Crystal	Symmetry	System	experiment	Method	Result
half-Heusler TiPtGe	F-43m	-	a = 5.935 Å (powder, diffraction)	r²SCAN	a-axis lattice constant 5.950 Å; calculated density 9.953 g/cm³; mean nearest-neighbour distance 2.576 Å; minimum distance from Pt to its nearest neighbors 2.576 Å; first-shell Pt bond distance (max.) 2.576 Å
pyrophyllite dehydroxylate (Al$_2$Si$_4$O$_{11}$)	-	uniaxial strain ∥ [010]: -0.75%	Al2Si4O11 (P-1): a = 5.191 Å (powder X-ray diffraction, on the paper's own axes)	r2SCAN+D3(BJ)	a-axis lattice constant 5.182 Å; lattice constant b 5.148 Å; cell parameter along the c axis 9.399 Å; calculated density 2.624 g/cm³; mean nearest-neighbour distance 1.627 Å; minimum distance from Si to its nearest neighbors 1.607 Å
HgNa$_3$F$_6$	R3, #146	-	-	r²SCAN	a-axis lattice constant 5.732 Å; cell parameter along the c axis 15.04 Å; calculated density 4.465 g/cm³; mean nearest-neighbour distance 2.207 Å
Al$_2$NP	Pmn2$_1$, #31	(001) biaxial strain, ε = -2%	-	r²SCAN	a-axis lattice constant 3.356 Å; lattice constant b 6.047 Å; cell parameter along the c axis 5.593 Å; calculated density 2.895 g/cm³; mean nearest-neighbour distance 1.997 Å; minimum distance from N to its nearest neighbors 1.885 Å
MgCu2SiTe4	I-42m	-	-	GGA-PBEsol	a-axis lattice constant 6.107 Å; cell parameter along the c axis 11.69 Å; calculated density 5.254 g/cm³; mean nearest-neighbour distance 2.581 Å
distrontium cuprate	Immm, #71	(001) biaxial strain, ε = +1.2%	Sr2CuO3 (Immm): a = 3.503, b = 3.916, c = 12.716 Å (diffraction, on the paper's own axes)	r²SCAN	a-axis lattice constant 3.552 Å; lattice constant b 3.976 Å; cell parameter along the c axis 12.49 Å; calculated density 5.397 g/cm³; mean nearest-neighbour distance 2.124 Å; minimum distance from O to its nearest neighbors 1.926 Å
ZrSnSSe3	P3m1	at 2 GPa	-	HSE06+D3	a-axis lattice constant 3.730 Å; cell parameter along the c axis 11.86 Å; calculated density 5.568 g/cm³; mean nearest-neighbour distance 2.632 Å; minimum distance from S to its nearest neighbors 2.552 Å; first-shell S bond distance (max.) 2.552 Å
InPdCa$_2$	P4/mmm, #123	-	-	r²SCAN	a-axis lattice constant 3.600 Å; cell parameter along the c axis 7.639 Å; calculated density 5.054 g/cm³; mean nearest-neighbour distance 3.125 Å
La4AgAl	P4/mmm	-	-	r²SCAN	a-axis lattice constant 3.917 Å; cell parameter along the c axis 11.81 Å; calculated density 6.327 g/cm³; mean nearest-neighbour distance 3.280 Å; average distance between Ag and its 8 nearest neighbours 3.294 Å
FrCsAt2	P4/mmm	-0.8% biaxial strain in the (001) plane	-	r²SCAN	a-axis lattice constant 6.677 Å; cell parameter along the c axis 4.782 Å; calculated density 6.043 g/cm³; mean nearest-neighbour distance 4.107 Å; minimum distance from At to its nearest neighbors 4.107 Å; first-shell At bond distance (max.) 4.107 Å
BiAgSrBa	F-43m, #216	(111) biaxial strain, ε = +1.5%	-	HSE	a-axis lattice constant 8.317 Å; calculated density 6.257 g/cm³; mean nearest-neighbour distance 3.532 Å; minimum distance from Ag to its nearest neighbors 3.516 Å; first-shell Ag bond distance (max.) 3.630 Å; strain along the (111) plane normal -0.992 %
cadmium cyanamide	R-3m, #166	(0001) biaxial strain, ε = +0.5%	unstrained CdCN2 (R-3m): a = 3.532, c = 14.555 Å (diffraction)	r²SCAN	a-axis lattice constant 3.565 Å; cell parameter along the c axis 14.50 Å; calculated density 4.756 g/cm³; mean nearest-neighbour distance 1.515 Å; minimum distance from N to its nearest neighbors 1.228 Å; first-shell N bond distance (max.) 1.228 Å
ZrTaSeTe3	P3m1	+0.5% biaxial strain in the (0001) plane	-	r2SCAN+D3(BJ)	a-axis lattice constant 3.805 Å; cell parameter along the c axis 13.27 Å; calculated density 7.325 g/cm³; mean nearest-neighbour distance 2.777 Å; minimum distance from Zr to its nearest neighbors 2.673 Å; first-shell Zr bond distance (max.) 2.894 Å
BeP	C2/m, #12	-	-	r²SCAN	a-axis lattice constant 4.988 Å; lattice constant b 5.502 Å; cell parameter along the c axis 4.993 Å; calculated density 2.228 g/cm³; mean nearest-neighbour distance 2.176 Å; ∠(a, c) of the conventional cell 119.5 deg
potassium azide	R-3m, #166	-	KN3 (I4/mcm): density = 2.038 g/cm³	GGA-PBEsol	a-axis lattice constant 4.163 Å; cell parameter along the c axis 16.13 Å; calculated density 1.669 g/cm³; mean nearest-neighbour distance 1.595 Å; average distance between K and its 6 nearest neighbours 2.837 Å
ZrNaS$_2$	R-3m, #166	-	a = 3.666, c = 20.35 Å (Ia (α-NaFeO2 type), X-ray powder diffraction)	r²SCAN	a-axis lattice constant 3.676 Å; cell parameter along the c axis 20.31 Å; calculated density 3.738 g/cm³; mean nearest-neighbour distance 2.667 Å